Crystal & Space group & experiment & Functional & Remark & Result \\
\hline
Tm2Pd2In & P4/mbm, No. 127 & - & r²SCAN & - & V/N 21 Å³/atom \\
MgSiAsP & I212121 & - & r²SCAN & - & incompressibility 72 GPa \\
AlGeS & R-3m, No. 166 & - & AFQMC on cohesion (against r2SCAN) & - & AFQMC correction to the cohesive energy 0.10 eV atom⁻¹ \\
Ag2ZnSiTe4(100) surface & I-4, No. 82 & - & r²SCAN & perhaps lowered by a distortion & surface energy per unit area 0.3 J m-2 \\
Ba4Ti3O10 & Fmm2, No. 42 & - & r2SCAN+rVV10 & - & incompressibility 115 GPa \\
Rb2VO3 & Cmce, No. 64 & - & HSE & - & net spin moment 0.0 μB per atom \\
Sr4Nb5O15 & C2/m & - & r2SCAN+DMFT at 600 K & - & magnetic-ion share of the DMFT DOS at the gap edge where that share is smaller (0 if gapless or if a wide band sets the gap) 0.00 % \\
Sc2CdH2 & I4/mmm, No. 139 & - & r²SCAN & - & V/N 14 Å³/atom \\
MgBeSe2 & I-42d, No. 122 & - & r²SCAN & - & E_f -1.2 eV atom⁻¹ \\
Mn3Fe5 & Cmmm, No. 65 & - & PBEsol+DMFT at 600 K with a fixed double counting & - & magnetic-ion share of the DMFT DOS at the gap edge where that share is smaller (0 if gapless or if a wide band sets the gap) 0.00 %; mean persistent Mn moment (DMFT) 2.77 Bohr magnetons \\
La2MgGeO6 & R-3, No. 148 & - & HSE & - & V/N 12 Å³/atom \\
Rb2PbS2 & P2_1/c, No. 14 & - & r2SCANh & - & energy released on O2 uptake 5.25 eV per molecule; gravimetric O2 uptake in the first step 7.2 % \\
GdCo4Sn6 & I-42m, No. 121 & - & r²SCAN & - & E_f -0.1 eV atom⁻¹ \\
Fe14ZnGe & Cmmm & - & r²SCAN & - & theoretical density 7.99 g cm⁻³; energy relative to competing phases 23 meV atom⁻¹; cohesive energy of the solid 4.43 eV atom⁻¹; Fermi-level density of states 0.47 per eV per atom \\
perovskite GdTiO3 & - & - & PBEsol+DMFT at 600 K & - & magnetic-ion share of the DMFT DOS at the gap edge where that share is smaller (0 if gapless or if a wide band sets the gap) 84 % \\
Na2UO4 & Pbca, No. 61 & - & HSE & - & calculated band gap 4.0 eV \\
NaYMo2O8 & I-4, No. 82 & - & r²SCAN & - & E_f -2.6 eV atom⁻¹ \\
half-Heusler TiFeSb & - & - & r²SCAN & - & V/N 18 Å³/atom \\
Ag2GeS3 & Cmc2_1, No. 36 & - & r2SCAN+rVV10 & - & modulus of elasticity in shear 13 GPa; tensile modulus 36 GPa \\
CdSnSbP & I2_12_12_1, No. 24 & - & r2SCAN+rVV10 & - & modulus of elasticity in shear 24 GPa; tensile modulus 62 GPa \\
GdFeO3-type ErAlO3 & - & - & HSE & 4f moments left out & net spin moment 0.0 μB per atom \\
SrGa2Te4 & Cccm & SrGa2Te4 (I4/mcm): band gap = 0.93 eV (powder, 295 K, diffuse reflectance) & HSE & - & calculated band gap 1.1 eV \\
PbS3 & Aea2, No. 41 & - & r2SCAN+rVV10 & - & V/N 24 Å³/atom \\
α-LiGaO2 & R-3m, No. 166 & - & r²SCAN & - & E_f -2.2 eV atom⁻¹ \\